First-principles data

tantalum niobium carbide (TaNb₃C₄) (P-6m2)
functional: rSCAN
remark: doubtful
density of electronic states g(E) within roughly 0.2 eV on either side of the Fermi level: 0.398 states/eV per atom

Ge₃N₈Si₃ (R-3m), +1% biaxial strain parallel to (0001)
functional: DFT-PBE
mean atomic volume: 9.5 Å³ per atom

karelianite (O₃V₂), under uniaxial strain of +2.4% in the [0001] direction, other dimensions fixed
functional: MACE-MPA-0 (machine-learned potential)
remark: doubtful: it relaxed to a cell whose proportions differ from the given one's by over 8%
strain energy E_s: 4.980 meV/atom
uniaxial stress (+ tensile, − compressive): 6.324 GPa

TaW2MoS8 (Pmm2), -2% uniaxial strain along [100]
functional: GFN1-xTB (tight binding)
density of electronic states g(E) within roughly 0.4 eV on either side of the Fermi level: 0.363 states/eV per atom
strain energy E_s: 3.948 meV/atom
uniaxial stress (+ tensile, − compressive): -3.909 GPa

gamma-InSe (R3m)
functional: DFT (LDA)
remark: doubtful: the gap is so narrow that the bands may be crossed or inverted
theoretical smallest direct gap: 0.101 eV
lab value: smallest direct gap 1.35 eV (rhombohedral)

barium calcium vanadium oxide (BaCaVO₄) (I4mm), same cell size and shape as SrCaVO₄
functional: DFT (LDA)
mean nearest-neighbour distance: 2.017 Å
average of the 9 shortest interatomic distances from the Ba site: 2.604 Å

hafnium iron silicide (Hf₃Fe₂Si₃) (Cmcm)
functional: DFT-PBE
lattice parameter a: 3.839 Å
length of lattice vector b: 9.925 Å
c-axis length: 12.84 Å

potassium scandium copper iodide (K₂ScCuI₆) (Fm-3m)
functional: DFT-PBEsol
hole effective mass m_h* harmonically averaged over directions: 0.552 m₀

stannite Cu2MnSnS4 (I-42m), -1.5% uniaxial strain along [100]
functional: DFT-PBE
mean atomic volume: 20.7 Å³ per atom

In4Ga2Se5S, sheet, +1.5% biaxial strain in its plane
functional: PBE0@PBE
remark: doubtful
ionisation energy: 6.73 eV

calcite-type BFeO₃
functional: BLYP
remark: not the ground state
maximum local spin moment: 4.091 Bohr magnetons
lab value: ordered moment 4.7 μB (for Fe, at 77 K)

As₂B₅P₂Sb (Imm2)
functional: GFN1-xTB (tight binding)
G_VRH: 117.4 GPa
E_VRH: 279.9 GPa
Poisson's ratio (Hill): 0.192
theoretical Vickers hardness (H_v, empirical model): 17.72 GPa
aggregate compressional wave velocity V_P: 7.962 km/s
polycrystalline transverse sound velocity: 4.914 km/s